phoenicochroite (Pb2CrO5): theory against experiment

Formation energy. Calculations give -1.699 eV/atom with r²SCAN+rVV10, -1.416 eV/atom with r²SCAN0, -1.372 eV/atom with HSE06 hybrid DFT, -1.671 eV/atom with r2SCAN meta-GGA and -1.579 eV/atom with DFT (PBE). Measurements give -1172 kJ/mol, or -1.518 eV/atom (formation enthalpy, 298.15 K, acid solution calorimetry).

Density. Calculations give 6.77 g/cm³ with HSE06 hybrid DFT, 6.58 g/cm³ with DFT (PBE), 6.98 g/cm³ with r2SCAN meta-GGA, 7.21 g/cm³ with r²SCAN+rVV10 and 7.04 g/cm³ with r²SCAN0. Measurements give 7.073 g/cm³ (phoenicochroite, from unit cell, X-ray) and 7.01 g/cm³ (phoenicochroite).

Volume. Calculations give 16 Å³/atom with DFT (PBEsol), 16.11 Å³/atom with r²SCAN0, 15.73 Å³/atom with r²SCAN+rVV10, 16.27 Å³/atom with PET-MAD-S 1.6 (machine-learned potential), 16.24 Å³/atom with r2SCAN meta-GGA, 17.24 Å³/atom with DFT (PBE), 16.74 Å³/atom with HSE06 hybrid DFT and 15.18 Å³/atom with DFT-LDA. In the lab it is 16.09 Å³/atom (diffraction), 16.03 Å³/atom (diffraction), 16.27 Å³/atom (293 K, diffraction) and 15.86 Å³/atom (diffraction).